α-As2Te3 (C2/m), (100) surface, 20.9 Å film; HSE06@PBE; calculated band gap 0.9 eV [observed: bulk As2Te3 (C2/m): band gap 0.43 eV]
NbTaO₅(010) (P2₁/m, monoclinic), film 3.9 angstroms in thickness; HSE06@PBE; calculated band gap 4.7 eV
HfMoN2O2 (C2/m); PBE0@PBE; calculated band gap 2.6 eV
AlGa₄As₅(100) (I4̄, tetragonal), film 13.5 angstroms in thickness; PBE; calculated band gap 1.0 eV [observed: Al0.2Ga0.8As (alloy, F-43m): band gap 1.7 eV (film, host layers of quantum well solar cell)]
Ga₂InAsP₂ (Cc, monoclinic); r2SCAN; calculated band gap 1.3 eV
Ge₂BiSbTe₅(010) (Cm, monoclinic), film 6.1 angstroms in thickness; PBEsol; calculated band gap 0.7 eV
GaInN2 (R-3m); PBE; calculated band gap 0.4 eV [observed: In0.5Ga0.5N (alloy, wurtzite, P63mc): band gap 1.75 eV (film, 295 K, optical absorption)]
zinc-blende tin carbide(110), 8.9 Å film with H-terminated surfaces; HSE06@PBE; calculated band gap 2.5 eV
cubic gallium arsenide(110), film 18.3 angstroms in thickness; HSE06@PBE; calculated band gap 1.2 eV [observed: bulk GaAs (zincblende, F-43m): band gap 1.42 eV (300 K, spectroscopic ellipsometry)]
Ga6PN5 (Cm); HSE06@PBE; calculated band gap 1.3 eV
Cu4Al3 (R-3m), (11-20) surface, 5.4 Å film; RPBE; calculated band gap 0.0 eV [observed: bulk Cu4Al3 (monoclinic): band gap 0 eV (metallic, no gap)]
chalcopyrite CdGeAs2 (I-42d), (110) surface, 4.2 Å film; revTPSS; calculated band gap 1.0 eV [observed: bulk CdGeAs2 (I-42d): band gap 0.57 eV]
rutile germanium dioxide (P4₂/mnm, tetragonal); HSEsol; calculated band gap 3.4 eV [observed: band gap 4.68 eV (rutile)]
CuCoSi₂(010) (Pmn2₁, orthorhombic), film 5.2 angstroms in thickness; LDA; calculated band gap 0.0 eV
TiHfN₂ (C2/m, monoclinic); r2SCAN; calculated band gap 0.0 eV
PdNiSi2 (Pmn21), (010) surface, 10.7 Å film; WC; calculated band gap 0.0 eV
MoTaS₄ (C2/m, monoclinic), isolated sheet, thickness 1 layer; rev-vdW-DF2; calculated band gap 0.0 eV
zinc-blende SiGe(110), 13.9 Å film with H-terminated surfaces; r²SCANh; calculated band gap 1.6 eV [observed: Si0.5Ge0.5 (alloy, amorphous): optical gap 1.45 eV (film, hydrogenated a-Si,Ge:H, about 50 at.% Ge, glow discharge, Tauc plot)]
1T-Nb₂CS₂ (P3̄m1, trigonal), isolated sheet, thickness 1 layer; LDA; calculated band gap 0.0 eV [observed: bulk Nb2CS2 (MXene): band gap 0 eV (a metal, no gap)]
GaInAsSb(100) (Pmm2, orthorhombic), film 10.9 angstroms in thickness; HSEsol; calculated band gap 1.0 eV
lead(II) oxide (Pmn2₁, orthorhombic), isolated sheet, thickness 1 layer; HSE06@PBE; calculated band gap 3.2 eV [observed: bulk PbO (α-PbO litharge, tetragonal, P4/nmm): band gap 1.92 eV]
ilmenite-type MgSnO3 (R-3); HSEsol; calculated band gap 4.1 eV [observed: MgSnO3 (phase not stated): optical gap 3.38 eV (film, direct allowed, spray-deposited from 1:1 Mg:Sn solution, annealed at 500 C, Tauc plot)]
W₂ZrHf₂N₅ (Imm2, orthorhombic); r²SCAN+rVV10; calculated band gap 0.0 eV
Mg₈Si₃Ge (Pm3̄m, cubic); LDA (remark: doubtful: the gap is so narrow that the bands may be crossed or inverted); calculated band gap 0.1 eV
chromium tetraboride (Immm, orthorhombic); PBEsol; calculated band gap 0.0 eV
Bi₃SbSeTe₅ (Cm, monoclinic); PBE; calculated band gap 0.5 eV
cobalt monophosphide(100) (Pnma, orthorhombic), film 7.5 angstroms in thickness; r2SCAN; calculated band gap 0.0 eV
WSSe (P-3m1), sheet, 3 layers; PBE; calculated band gap 0.9 eV [observed: WSSe (P3m1): optical gap 1.9 eV (film, 1 layer, 0 K, photoluminescence)]
gamma-gallium selenide, isolated sheet, 4 monolayers; PBE0@PBE; calculated band gap 2.4 eV [observed: GaSe (R3m): band gap 3.0 eV (film, doped, 2 layers, 77 K, Scanning tunnelling spectroscopy)]
CSi₇ (Pm, monoclinic); revPBE; calculated band gap 0.0 eV
Li2TaNbO6 (R3); PBEsol; calculated band gap 3.5 eV
Si₂P₂O(010) (Cmc2₁, orthorhombic), film 6.4 angstroms in thickness; PBE0@PBE; calculated band gap 2.5 eV